Task: estimate the HSE06 result for K2SrZn2Se3S (space group P1) (P1 order with 44% unlike pairs).
Answer: energy relative to the Cm ordering -5.838 meV per atom

Task: estimate the MACE-MPA-0 (machine-learned potential) result for BaTeP2O8 (space group C2/m).
Answer: ΔH_f -2.32 eV per atom

Q: What does PBEsol+DMFT give for NbSi2O6 (space group P-31m, no. 162) (uniaxially strained by +1.5% along [0001])?
A: The theoretical band gap E_g is 0.49 eV.

Q: What does r2SCAN give for Co6SiGe3 (space group Cm) (-1.2% uniaxial strain along [001])?
A: The ΔE vs. the undeformed cell is 1.466 meV per atom and the tension-positive uniaxial stress is -3.153 GPa.

Q: What does SevenNet-0 (machine-learned potential) give for TaNi3 (space group P63/mmc)?
A: The average volume per atom is 12.3 A^3/atom.
In the lab, TaNi3 (Pmmn) shows a volume of 12.22 Å³/atom (diffraction).

Task: estimate the r2SCAN result for PdAu (space group R-3m, no. 166).
Answer: average volume per atom 16.2 A^3/atom

Q: What does HSE06 give for Hf2Fe2RhPdAl2 (space group P-4m2, no. 115)?
A: The magnetic moment is 0.12 Bohr magnetons per atom.

Task: estimate the HSE06 result for BaPbRuGe2 (space group I4mm, no. 107).
Answer: ΔH_f -0.31 eV per atom

Q: What does HLE17 give for K2PuCl6 (space group P-3m1, no. 164) (remark: doubtful)?
A: The direction-averaged hole mass m_h (harmonic mean) is 2.952 mₑ.

Task: estimate the PBEsol result for BaSrGe4 (space group P2/m).
Answer: mean density of states in a window of roughly ±0.2 eV centred on E_F 0.131 states/eV per atom

Task: estimate the SevenNet-0+D3(BJ) (machine-learned potential) result for C2H9N4O4P (space group Cc, no. 9).
Answer: average volume per atom 8.9 A^3/atom
As measured, C2H9N4O4P (Cc) has a volume of 9.31 Å³/atom (293 K, diffraction).

Q: What does PET-MAD-S 1.6 (machine-learned potential) give for Ti5Al (space group Cmmm) (+1.6% biaxial strain in the (001) plane)?
A: The average volume per atom is 17.1 A^3/atom.